Calculated properties

1. monoclinic Sr₃Zn₄Sb₄ (No. 12), neutral Sb-site vacancy (6-fold site), 33 atoms/cell: DFT (PBEsol) mean outward shift of the defect site's first shell of neighbours -0.661 Å, largest shift of a host atom 1.850 Å
2. tetragonal Ti₂RuCu (No. 123): DFT (PBEsol) volume 14.1 Å³ per atom
3. tetragonal GaAlP₂ (No. 115), neutral P-site vacancy (next to 4 Al), 32-atom supercell, referenced to the pure elements: DFT-LDA formation energy 4.09 eV
4. InAlAsSb (R3m), (11-20) surface, 3.9 Å film: DFT-LDA theoretical smallest direct gap 1.171 eV
5. monoclinic Cu₃AlIn₂O₆ (No. 12), (010) facet, 14.2 Å slab: DFT (PBEsol) theoretical band gap 0.36 eV
6. ZrSnO4 (P21/c): DFT (PBE) volume 11.6 Å³ per atom
7. monoclinic Al₃GaP₃As (No. 8): DFT (PBEsol) static dielectric constant 11.4
8. monoclinic MgCdZn₄O₆ (No. 8): vdW-DF-cx hole mass (harmonic mean over directions) 0.517 m_e
9. rhombohedral Mg₂CdZnO₄ (No. 160), (11-20) facet, 4.7 Å slab: vdW-DF ionization energy 5.01 eV
10. cubic Rh (No. 225), (111) facet, 4.4 Å slab: r2SCAN meta-GGA work function 5.19 eV; vs expt.: work function 5.46 eV (single crystal, (111) face, recommended value from a review of measurements)
11. Bi2InSbTe6, Zr substituting for Bi (site 1 of 2) in a sheet, 1 in 4: DFT (PBEsol) (remark: doubtful) net spin moment of the cell 0.332 μB, largest spin moment on one atom 0.066 μB
12. BaNb2O6 (P-31m): DFT (PBE) elastic Debye temperature 345.2 K
13. AgCuCl2 (P3m1), (11-20) surface, 5.9 Å film: DFT (PBE) ionization energy 5.58 eV
14. tetragonal PtAu (No. 123): SevenNet-0 (machine-learned potential) energy of mixing from Pt and Au in the Fm-3m structure 52.17 meV/atom
15. Sn3SSeTe (P3m1), (11-20) surface, 6.4 Å film: r2SCAN meta-GGA ionization energy 4.57 eV
16. tetragonal KNaAu₂ (No. 123), (110) facet, 8.0 Å slab: DFT-LDA work function 3.59 eV
17. HoBi (Fm-3m): PET-OMat-S (machine-learned potential) volume 31.4 Å³ per atom; vs expt.: volume 30.20 Å³/atom (diffraction)
18. monoclinic BiSbSe₂I₂ (No. 11), sheet, 2-layer-thick film: PBE+D3(BJ) mean distance to the nearest neighbour 2.851 Å, height between the outermost atoms 11.48 Å, mean spacing of the layers 6.733 Å
19. zinc blende ZnS (No. 216), neutral S-site vacancy, in the zinc-rich limit, using a cell of 32 atoms: PET-OMat-S (machine-learned potential) formation energy 2.05 eV
20. monoclinic Sc₂InN₃ (No. 11): DFT (PBEsol) (remark: doubtful) mean electronic relative permittivity 9.355
21. HfZrCl8 (P2): MACE-MPA-0+D3(BJ) (machine-learned potential) volume 28.1 Å³ per atom
22. cubic Nb₃Rh (No. 223), neutral Nb-site vacancy, 32 atoms/cell: DFT (PBEsol) density of states within about 0.4 eV of the Fermi level 0.935 states/eV per atom
23. ScCuSi (P-62m): r2SCAN meta-GGA density of states within about 0.2 eV of the Fermi level 0.173 states/eV per atom
24. tetragonal HfNi₂Si₂ (No. 139), Sb-on-Si substitution, substituted fraction x = 1/10: DFT (PBEsol) substitution energy 1.97 eV
25. InScGa2O6 (R3): DFT (PBEsol) (remark: doubtful) hole mass (harmonic mean over directions) 1.895 m_e
26. tetragonal IrPtO₄ (No. 113), (100) facet, 4.6 Å slab: DFT-LDA (remark: doubtful: it includes the strain energy of another functional's geometry) surface energy 2.17 J/m²
27. β-Ag2Te (P21/c), neutral Ag vacancy (8-fold site), 24-atom cell: optB88-vdW density of states within about 0.4 eV of the Fermi level 0.306 states/eV per atom
28. monoclinic ZrSnGeSi₃N₈ (No. 6): MACE-MPA-0 (machine-learned potential) volume 12.8 Å³ per atom
29. monoclinic NbOBrI (No. 5), sheet, 1-layer-thick film: PBE+D3(BJ) electron affinity 4.74 eV
30. C (Fd-3m), (111) surface, 12.3 Å film, hydrogen-capped: SCC-DFTB+LJ (tight binding) theoretical smallest direct gap 7.171 eV; vs expt.: bulk C (diamond, Fd-3m): smallest direct gap 7.3 eV (298 K)
31. monoclinic PdPb₂Sn₂ (No. 13), (100) facet, 6.0 Å slab: DFT (PBEsol) work function 4.04 eV
32. orthorhombic Ir₂NiSi₆ (No. 71), (100) facet, 5.9 Å slab: PET-OMat-S (machine-learned potential) surface energy 1.32 J/m²